Calculations on the Mn₃Ni₂ (110) surface (space group No. 123) (7.8 Å film) with AM05 yield a net magnetic moment of 2.49 μB/atom.

With DFT-r2SCAN, we obtain for Ag₃Ca₄PdZn₂ (space group No. 5) a density of 5.192 g/cm³, a mean distance to the nearest neighbour of 2.810 Å, a lattice constant a of 10.05 Å, a lattice constant b of 5.823 Å, a lattice constant c of 8.765 Å and a β of the conventional cell of 116.0 °.

With DFT-PBEsol, we obtain for the (010) surface of Hf2RuSi2 (space group C2/m) (6.0 Å film) a density of states within about 0.2 eV of the Fermi level of 0.977 states/eV per atom.

With DFT-PBEsol, we obtain for Ni₄PtZr (space group No. 216) a formation energy of -0.52 eV/atom.

Calculations on AuS₂Sb (space group No. 2) with PET-MAD-S 1.6 (machine-learned potential) yield a formation energy of -0.18 eV/atom.

With PET-OMat-S (machine-learned potential), we obtain for In₂Sc₃Te₆ (space group No. 12) a shear modulus (Hill average) of 17.82 GPa, a Young's modulus (Hill average) of 44.29 GPa, a Poisson's ratio (Hill average) of 0.242, a longitudinal speed of sound in a polycrystal of 3.140 km/s, a transverse speed of sound in a polycrystal of 1.831 km/s and an elastic Debye temperature of 190.3 K.

With MACE-MPA-0 (machine-learned potential), we obtain for the (100) surface of Mn2Hg5 (space group P4/mbm) (4.9 Å film) a surface energy of 0.33 J/m2.

With DFT-r2SCAN, we obtain for mercury substituting for gold (Hg_{Au}) (7-fold site) in Au₂Bi₂Sn (space group No. 2) (1 in 12) (remark: doubtful: it includes the strain energy of another functional's geometry) a substitution energy of 0.85 eV.

With DD-r2SCANH, we obtain for tellurium substituting for platinum (Te_{Pt}) in N₂Pt (space group No. 205) (1 in 8) a calculated widest gap near the Fermi level of 0.661 eV.

With DFT-r2SCAN, we obtain for the FeSbSe (001) surface (space group No. 14) (11.3 Å film) (remark: doubtful) a mean distance to the nearest neighbour of 2.431 Å, a distance between the film's outermost nuclei of 10.60 Å and a shortest distance between two atoms of 2.345 Å.

Calculations on a neutral O vacancy in Cd4Al6O12S (space group I-43m) (46-atom cell, from the pure elements) with DFT (LDA) (remark: doubtful: it includes the strain energy of another functional's geometry) yield a formation energy of 5.90 eV.

Calculations on the (100) surface of Cs2AgCuBr6 (space group I4/mmm) (14.8 Å film) with DFT-HSE06 yield a mean distance to the nearest neighbour of 2.675 Å, a distance between the film's outermost nuclei of 14.71 Å and a shortest distance between two atoms of 2.322 Å.

Calculations on GeMgP₄SiZn (space group No. 82) with DFT-HSE06 yield a calculated band gap of 2.12 eV.

With DFT-PBEsol, we obtain for a neutral vacant chlorine site (Va_{Cl}) (site 1 of 2) in CdCl₆Na₂Pb (space group No. 146) (30-atom cell) a net spin moment of the cell of 1 μB and a largest spin moment on one atom of 0.164 μB.

With DFT-PBEsol, we obtain for a neutral gallium self-interstitial (Gaᵢ) in As₂GaSe₃Y₆ (space group No. 12) (36-atom cell, from the pure elements) (remark: doubtful: it relaxed to a cell whose proportions differ from the given one's by over 8%) a formation energy of 1.68 eV.

With HSE12s, we obtain for the Cu₂Pt (001) surface (space group No. 141) (5.6 Å film) a density of states within about 0.2 eV of the Fermi level of 0.246 states/eV per atom.

Calculations on Ca₂O₈Ru₃ (space group No. 1) with DFT-HSE06 yield a calculated widest gap near the Fermi level of 1.381 eV, a calculated gap between filled and empty levels of 1.381 eV and a largest spin moment on one atom of 1.297 μB.

Calculations on Y3Sb2S (space group P-3m1) with r2SCAN+rVV10 yield a density of states within about 0.2 eV of the Fermi level of 0.272 states/eV per atom.

Calculations on a neutral O vacancy in NbOBrI2 (space group C2) (30-atom cell, from the pure elements) with rVV10 (remark: doubtful: the cell isn't fully relaxed) yield a formation energy of 5.14 eV.

Calculations on a neutral Co vacancy in CoAgCu3 (space group R3m) (35-atom cell, from the pure elements) with PET-OMat-S (machine-learned potential) yield a formation energy of 1.25 eV.

When Pt (Fm-3m) is measured, the work function is 5.4 eV ((110) face). Calculations on the (110) surface of Pt (space group I4/mmm) (21.3 Å film) with DFT-HSE06 yield a work function of 5.69 eV.

Calculations on AsAuSn (space group No. 156) with SevenNet-0 (machine-learned potential) yield an elastic constant C44 of 29.11 GPa, a Poisson's ratio (Hill average) of 0.410, a longitudinal speed of sound in a polycrystal of 2.851 km/s, a transverse speed of sound in a polycrystal of 1.112 km/s and an elastic Debye temperature of 131.9 K.

With DFT (LDA), we obtain for a slab model of the (112̄0) surface of IrKS₂ (about 11 Å thick (on the ordered crystal's own axes), with Cs for the outermost K) an electron affinity of 2.59 eV.

Calculations on Hf substituting for Zr in ZrTiVN3 (space group P3m1) (1 in 4) with MACE-MPA-0 (machine-learned potential) (remark: doubtful: the cells may differ in a second way, such as a distortion that only some of them made, so their differences needn't come from the stated change) yield a substitution energy of -0.37 eV.